| Formula | Space group | System | Functional | Result | experimental value |
|---|---|---|---|---|---|
| gallium(III) selenide | Pnma, no. 62 | using the Sb2Se3 cell parameters | r2SCAN+rVV10 | strong-absorption edge at α = 10 × 10⁴ cm⁻¹ 2.248 eV; spectral reflectance at 589 nm 27.96 %; real refractive index (589 nm) 3.200; extinction coefficient at 589 nm 0.357 | unstrained Ga2Se3 (F-43m): refractive index 2.7 (Wemple-DiDomenico fit to the index from reflectance below the gap) |
| Ti2FePtCo2Al2 | P-4m2 | - | DFT (PBEsol) | DOS within ~0.2 eV of EF 0.506 states/eV per atom; spin polarization around the Fermi energy 32.59 %; maximum site-projected spin moment 0.834 μB | - |